crystal & symmetry & case & method & remark & result & lab value \\
\hline
CdSiSe & P3m1 & under 1 GPa pressure & MS2 & - & electronic density of states near the Fermi level (within about 0.2 eV) 0.338 states/eV per atom; Fermi velocity averaged over the Fermi surface 8.051 10⁵ m/s & - \\
CSe2 & Pa-3 & at 4 GPa & DFT (LDA) & doubtful: it includes the strain energy of another functional's geometry & ΔH relative to P42/mnm -14.75 meV/atom & - \\
SnNb2O6 & C2/c & - & DFT (r2SCAN) & - & theoretical minimum vertical band gap 2.049 eV & - \\
Cl & Fmmm & - & HSE06+D3 & - & mass density 1.732 g/cm^3; mean NN distance 1.968 Å; lattice parameter a 4.268 Å; lattice parameter b 6.848 Å; c-axis length 9.303 Å; average Cl-site bond length (first coordination sphere) 1.968 Å & Cl2 (solid, Cmce): density 2.03 g/cm³ (solid state) \\
Cd$_2$PbSiSb$_4$ & I$\bar{4}$2m & - & DFT (LDA) & - & electronic density of states near the Fermi level (within about 0.2 eV) 0.276 states/eV per atom & - \\
CBr$_2$Se$_4$ & Pna2$_1$ & - & rVV10 & - & cell volume per atom 27.0 Å^3/atom & volume 26.82 Å³/atom (diffraction) \\
MgSn$_2$CdTe$_4$ & P2/m & - & DFT (r2SCAN) & - & cell volume per atom 29.8 Å^3/atom & - \\
GeSSe & Ima2 & - & rVV10 & - & theoretical energy gap 0.88 eV & - \\